Computed values

Compound & Symmetry & Case & Functional & Remark & Result & experiment \\
\hline
NbZr2TiO8 & C2/m & - & MACE-MPA-0 (machine-learned potential) & - & formation energy -3.16 eV/atom & - \\
K2NaAlF6 & Fm-3m & - & PBE & - & lattice constant a 8.257 Å; density 2.857 g/cm³; mean distance to the nearest neighbour 2.102 Å; shortest distance from F to its first shell of neighbours 1.839 Å; longest distance from F to its first shell of neighbours 1.839 Å & a = 8.116 Å (diffraction), density = 2.99 g/cm³ (elpasolite, measured specific gravity) \\
Al5P4As & I-4 & -2.4% uniaxial strain along [001] & PBEsol & - & volume 20.8 Å³/atom & - \\
15R-zinc sulfide & R3m & +1% uniaxial strain along [1-100] & SevenNet-0 (machine-learned potential) & - & volume 20.3 Å³/atom & unstrained ZnS (15-layer polytype, R3m): volume = 19.85 Å³/atom (diffraction) \\
NiSb2 & Pnnm & +1.6% biaxial strain in the (010) plane, other dimensions held & PBEsol & without LO-TO splitting & highest zone-center phonon frequency 233 cm-1 & - \\
1T-niobium ditelluride & P-3m1 & +2.25% shear strain between [1-100] and [0001] & optB88-vdW & - & density of states within about 0.2 eV of the Fermi level 0.705 states/eV per atom; mean Fermi velocity 4.089 10⁵ m/s; energy relative to the unstrained cell 0.579 meV/atom; shear stress 0.292 GPa & - \\
MoSeTe & R3m & +4.5% shear strain between [1-100] and [11-20] & GW (G0W0@PBE) & - & theoretical smallest direct gap 1.561 eV & - \\
Li8PtO6 & R-3 & at 5 GPa & HSE06@PBE & - & theoretical band gap 4.10 eV & - \\
Co3GdB2 & P6/mmm & +3% uniaxial strain along [0001], other dimensions held & PBEsol & - & mean distance to the nearest neighbour 2.225 Å; shortest distance from B to its first shell of neighbours 2.096 Å; longest distance from B to its first shell of neighbours 2.096 Å & - \\
In2SeS & P-6m2 & - & HSE06 & - & theoretical band gap 1.24 eV & - \\
bismuth oxyselenide (Bi2O2Se) & I4/mmm & - & PBEsol & - & bulk modulus 87 GPa & - \\
W4N3 & I4/mmm & - & SevenNet-0 (machine-learned potential) & - & volume 11.3 Å³/atom & - \\
wurtzite aluminum nitride & P63mc & - & PBE0@PBE & - & theoretical smallest direct gap 6.174 eV & band gap = 6.05 eV (2H, direct) \\
Al6P2As3Sb & P3m1 & - & PET-OMat-S (machine-learned potential) & - & bulk modulus 76 GPa & - \\
TiCrC2 & P4/mmm & - & LDA & not the ground state & density of states within about 0.2 eV of the Fermi level 0.618 states/eV per atom; mean Fermi velocity 3.644 10⁵ m/s; largest spin moment on one atom 0.000 μB & - \\
Mo2CrTi3N6 & P-6 & -1.5% biaxial strain in the (0001) plane & RPBE & - & density of states within about 0.4 eV of the Fermi level 0.282 states/eV per atom; spin polarisation near the Fermi level 22.38 %; largest spin moment on one atom 0.509 μB & - \\
fcc palladium & - & - & WC & - & volume 14.7 Å³/atom & volume = 14.75 Å³/atom (diffraction) \\
TiTa3B4 & Pm-3m & - & PET-OMat-S (machine-learned potential) & - & formation energy -0.63 eV/atom & - \\
Cd3Pb3STe5 & Pmmm & - & rVV10 & doubtful & density of states within about 0.4 eV of the Fermi level 0.201 states/eV per atom & - \\
TiZrPbSrO6 & Pmm2 & +1.5% uniaxial strain along [001] & PET-MAD-S 1.6 (machine-learned potential) & - & energy relative to the unstrained cell 1.009 meV/atom; uniaxial stress, positive in tension 1.458 GPa & - \\
sodium bismuth sulfide (NaBiS2) & R-3m & +3% uniaxial strain along [11-20] & PBEsol & - & energy relative to the unstrained cell 4.610 meV/atom; uniaxial stress, positive in tension 2.125 GPa & - \\
VTaTiSi6 & P2 & +2% biaxial strain in the (100) plane & PET-MAD-S 1.6 (machine-learned potential) & - & energy relative to the unstrained cell 13.05 meV/atom; mean in-plane stress, positive in tension 7.411 GPa & - \\
Sm2Mn2Fe13Al2 & C2/m & - & PBE & - & lattice constant a 9.641 Å; lattice constant b 8.408 Å; lattice constant c 6.424 Å; β of the conventional cell 100.7 ° & - \\
VPt3 & Pm-3m & -1% biaxial strain in the (111) plane & r2SCAN & - & density of states within about 0.2 eV of the Fermi level 0.920 states/eV per atom; spin polarisation near the Fermi level 59.46 %; largest spin moment on one atom 1.699 μB & unstrained VPt3 (phase not stated): ordered moment = 1 μB (for V, 1.7 K, atomically ordered) \\